First-principles data

Calculations on Al<sub>4</sub>P<sub>2</sub>AsSb (space group Cm, #8) with DFT (LDA) yield a volume of 22.5 Å³ per atom.
With PET-OMat-S (machine-learned potential), we obtain for MoW<sub>2</sub>Nb<sub>2</sub> (space group I4/mmm, #139) (biaxially strained by +4.5% in the (001) plane) a volume of 17.8 Å³ per atom.
With DFT (PBEsol), we obtain for TiZrSr<sub>2</sub>O<sub>6</sub> (space group Fm-3m, #225) a volume of 12.9 Å³ per atom.
Calculations on SnGeS<sub>2</sub> (space group Pmc2<sub>1</sub>, #26) with rev-vdW-DF2 yield a volume of 22.7 Å³ per atom.
Calculations on VSi3C4 (space group P3m1) with rev-vdW-DF2 yield a volume of 10.7 Å³ per atom.
Calculations on ZnMgO<sub>2</sub> (space group Cm, #8) (Cm chemical order, 54% hetero-pairs) with rigid-ion Morse (force field) yield a volume of 11.8 Å³ per atom.
Experimentally, GeP (C2/m) has a volume of 20.75 Å³/atom (90 K, diffraction). With DFT (LDA), we obtain for monoclinic GeP a volume of 19.2 Å³ per atom.
Calculations on SnRh<sub>4</sub>FeGe<sub>2</sub> (space group Pbam, #55) with DFT (PBE) yield a volume of 15.2 Å³ per atom.
Measurements on Sb (Pm-3m) at ambient pressure find a volume of 31.55 Å³/atom (diffraction). Calculations on simple cubic Sb (P = 8 GPa) with PET-OMat-S (machine-learned potential) yield a volume of 26.7 Å³ per atom.
As measured, unstrained Pt3V (I4/mmm) has a volume of 14.58 Å³/atom (diffraction). With PET-OMat-S (machine-learned potential), we obtain for TiAl3-type Pt<sub>3</sub>V (-3% [110] uniaxial strain) a volume of 14.7 Å³ per atom.
With DFT (PBE), we obtain for AgSbSe<sub>2</sub> (space group P3m1, #156) a volume of 31.1 Å³ per atom.
With SevenNet-l3i5 (machine-learned potential), we obtain for NiFeO<sub>2</sub> (space group C2/m, #12) (-0.5% [010] uniaxial strain) (remark: doubtful: it relaxed to a cell whose proportions differ from the given one's by over 8%) a volume of 10.1 Å³ per atom.
Calculations on GaFe<sub>6</sub>As (space group P-6m2, #187) (ferromagnetically ordered) with DFT (PBE) yield a volume of 12.2 Å³ per atom.
With PET-OMAD-S (machine-learned potential), we obtain for AgLiS<sub>2</sub> (space group Pnnm, #58) (+1.5% [001] uniaxial strain) a volume of 17.6 Å³ per atom.
Calculations on In2GaYN4 (space group Pm) (-2% uniaxial strain along [001]) with DFT (r2SCAN) yield a volume of 15.0 Å³ per atom.
With AM05, we obtain for HgZnMgTe<sub>3</sub> (space group Imm2, #44) (biaxially strained by +2% in the (001) plane) a volume of 32.7 Å³ per atom.
Calculations on Ta<sub>2</sub>ZrN<sub>3</sub> (space group C2/m, #12) (P = 10 GPa) with PET-MAD-S 1.6 (machine-learned potential) yield a volume of 10.7 Å³ per atom.
With EAM (force field), we obtain for NiAl3 (space group I4/mmm) a volume of 15.4 Å³ per atom.
Calculations on V<sub>2</sub>Mo<sub>2</sub>S<sub>7</sub>Se (space group Pm, #6) with PBE+D3(BJ) yield a volume of 17.1 Å³ per atom.
Calculations on SnGeSiO<sub>6</sub> (space group P2, #3) with DFT (LDA) yield a volume of 17.0 Å³ per atom.
Calculations on Al<sub>3</sub>Ga<sub>5</sub>Se<sub>6</sub>S<sub>2</sub> (space group P3m1, #156) (biaxially strained by +2% in the (0001) plane) with PBE+D3(BJ) yield a volume of 24.5 Å³ per atom.
Calculations on HgCdS<sub>2</sub> (space group P3m1, #156) (biaxially strained by +0.75% in the (0001) plane) with PET-OMAD-S (machine-learned potential) yield a volume of 25.2 Å³ per atom.
Calculations on In5As3Sb2 (space group I-4m2) with MACE-MPA-0 (machine-learned potential) yield a volume of 32.2 Å³ per atom.
With DFT (PBE), we obtain for TaW2O8 (space group Cmmm) a volume of 11.9 Å³ per atom.
In the lab, AlSb (F-43m) shows a volume of 28.86 Å³/atom (diffraction). With LAK, we obtain for AlSb (space group P4/mmm, #123) a volume of 25.1 Å³ per atom.
Calculations on Co<sub>2</sub>RuSi<sub>6</sub> (space group P-3m1, #164) (P = 20 GPa) with PET-OMat-S (machine-learned potential) yield a volume of 12.4 Å³ per atom.
With PET-OMat-S (machine-learned potential), we obtain for WMoN2 (space group P-3m1) (+1.5% uniaxial strain along [0001]) a volume of 10.2 Å³ per atom.
Calculations on Al<sub>2</sub>ScLaO<sub>6</sub> (space group P-3m1, #164) (biaxially strained by +0.5% in the (10-10) plane) with PET-OMat-S (machine-learned potential) yield a volume of 12.2 Å³ per atom.
Calculations on Pb2SnSe3 (space group P-3m1) with PET-OMat-S (machine-learned potential) yield a volume of 29.3 Å³ per atom.
When TaLiO3 (R3c) is measured, the volume is 10.57 Å³/atom (293 K, diffraction). Calculations on ferroelectric TaLiO<sub>3</sub> with PET-OMat-S (machine-learned potential) yield a volume of 10.8 Å³ per atom.
With DFT (PBEsol), we obtain for Al<sub>2</sub>Co<sub>3</sub>Ir<sub>3</sub> (space group P-6m2, #187) a volume of 12.7 Å³ per atom.
With DFT (LDA), we obtain for GeSc2Te4 (space group R3m) a volume of 27.2 Å³ per atom.